First-principles data

DFT-PBE run on ordered Na0.5Li0.5Cl (P4/mmm), (110) facet, film 5.4 angstroms in thickness (remark: doubtful: it includes the strain energy of another functional's geometry) finished: surface energy γ = 0.09 J/m^2
SevenNet-0+D3(BJ) (machine-learned potential) run on β-TaNO (P21/c) finished: formation energy per atom = -2.03 eV atom⁻¹
MS2 run on TeSe (P4/mmm), (001) facet, film 9.4 angstroms in thickness finished: electron work function = 4.42 eV
DFT-r2SCAN run on ordered Hf0.5Zr0.25Ti0.25N (P-1) finished: unit-cell edge length a = 3.172 Å, cell length b = 5.482 Å, lattice parameter c = 5.502 Å
PET-OMat-S (machine-learned potential) run on MnNbO4 (I-4m2), (100) facet, film 5.9 angstroms in thickness finished: surface energy γ = 0.51 J/m^2
DFT-PBE run on Pb6S5Se (P-3m1), neutral S vacancy (site 3 of 3), 36-atom cell, from the pure elements (remark: doubtful: it includes the strain energy of another functional's geometry) finished: ΔEf = 1.81 eV
HSE06@PBE run on monoclinic potassium chlorostannate, potassium-site cesium, on 1 of 8 sublattice sites finished: calculated width of the largest electronic gap close to EF = 4.152 eV, calculated HOMO-LUMO energy gap ΔEHL = 4.152 eV
DFT-HSE06 run on BeZnO2 (P3m1), (11-20) facet, film 5.9 angstroms in thickness finished: calculated energy band gap = 4.23 eV
DFT (LDA) run on Cs2SnBr3Cl3 (Fmm2) finished: highest Γ-point phonon frequency of the simulation cell = 281.5 cm-1, energy of mixing ΔE_mix (reference states: Cs2SnCl6 and Cs2SnBr6, both in space group Fm-3m) = 6.439 meV atom⁻¹
DFT-PBE run on Ca2InN (Cmcm), (001) surface, 5.0 Å film (remark: doubtful) finished: N(EF) = 0.572 states/eV per atom
PET-OMAD-S (machine-learned potential) run on ordered Ta1.5Nb1.5PN2 (P1) finished: formation energy per atom = -0.94 eV atom⁻¹
DFT-PBE run on HfSn2S6 (R-3), sheet, 1 layer thick finished: calculated energy band gap = 0.94 eV
DFT-PBEsol run on Hf2SnS6, sheet finished: electron effective mass m* = 0.46 mₑ
revPBE run on Ta3Nb2VN6 (P3), neutral vacancy on the niobium sublattice (6-fold site), 36-site supercell, all Δμ = 0 relative to the elemental phases (remark: doubtful: it includes the strain energy of another functional's geometry) finished: ΔEf = 3.81 eV
DFT-PBEsol run on D019 Ti3Ga, (0001) facet, film 11.5 angstroms in thickness finished: electron work function = 4.21 eV
DFT-PBE run on ZrTiSi2 (P21/m), (010) surface, 3.7 Å film (remark: doubtful: it includes the strain energy of another functional's geometry) finished: surface energy γ = 1.83 J/m^2
DFT-PBEsol run on rocksalt muriate of potash (Fm-3m), (001) facet, film 15.6 angstroms in thickness finished: electron affinity (EA) = 1.21 eV [expt.: KCl (Fm-3m): electron affinity 0.6 eV (published photoelectric threshold minus luminescence-excitation gap)]
r2SCAN+D3(BJ) run on ordered GaSe0.25S0.75 (Cm), sheet, 1 layer thick (remark: doubtful) finished: ionization potential = 6.37 eV
DFT-PBEsol run on Hf2Ti2NbN5 (Imm2), (010) facet, film 6.6 angstroms in thickness finished: electron work function = 2.65 eV
DFT-r2SCAN run on SnSi5 (Imm2), (010) facet, slab thickness 5.9 Å, H-passivated finished: ionization potential = 4.46 eV
DFT-PBEsol run on beta-Si3N4 (P63/m), In substituting for Si, 1 in 12 finished: unit-cell edge length a = 7.744 Å, lattice parameter c = 2.958 Å, average distance from the dopant site to its 4 nearest neighbors = 2.020 Å, ΔV_atom/V_atom = 4.802 %
DFT-PBEsol run on ZrN (P63/mmc), (10-10) surface, 5.5 Å film finished: average nearest-neighbour interatomic distance = 2.189 Å, film thickness t from the outermost nuclear positions = 4.047 Å, minimum nearest-neighbour distance = 2.169 Å
DFT (LDA) run on LaB5C (P4mm), (110) facet, film 8.8 angstroms in thickness (remark: doubtful: it includes the strain energy of another functional's geometry) finished: surface energy γ = 2.41 J/m^2
DFT-PBEsol run on PtCdPb, (110) film, ~9 Å thick, outermost Cd replaced by Hg finished: electron work function = 4.42 eV
DFT-PBE run on Ta2NbN3 (P-62m) finished: density of electronic states g(E) within roughly 0.2 eV on either side of the Fermi level = 0.122 states/eV per atom
HSE06@PBE run on BeCd2SSe2 (Imm2), (010) facet, film 6.1 angstroms in thickness finished: electron affinity (EA) = 3.57 eV
DFT-r2SCAN run on ordered Sn0.5Ge1.5SiN4 (Pm), neutral vacancy on the nitrogen sublattice (site 4 of 8), 28-atom supercell (remark: doubtful) finished: calculated width of the largest electronic gap close to EF = 0.978 eV
DFT (LDA) run on Na3Li3Cl4Br2 (C2/m) (remark: doubtful) finished: hole conductivity effective mass (directional harmonic mean) = 1.690 mₑ
DFT-PBEsol run on ordered Sn1.5Ge1.5H, sheet, Cl substituted for the outermost H atoms finished: calculated energy band gap = 0.00 eV
DFT-PBE run on D023 zirconium trialuminide, (100) facet, film 8.0 angstroms in thickness finished: surface energy γ = 1.69 J/m^2
DFT-PBEsol run on Ta3Ge5Si (C2), (001) facet, film 13.4 angstroms in thickness finished: density of electronic states g(E) within roughly 0.2 eV on either side of the Fermi level = 0.637 states/eV per atom
DFT-PBEsol run on CuMnSb (I-4m2), neutral antisite manganese on the antimony sublattice, 24-atom supercell finished: avg. 1NN radial relaxation around the defect (+ outward, − inward) = -0.029 Å, largest displacement of a host atom = 0.122 Å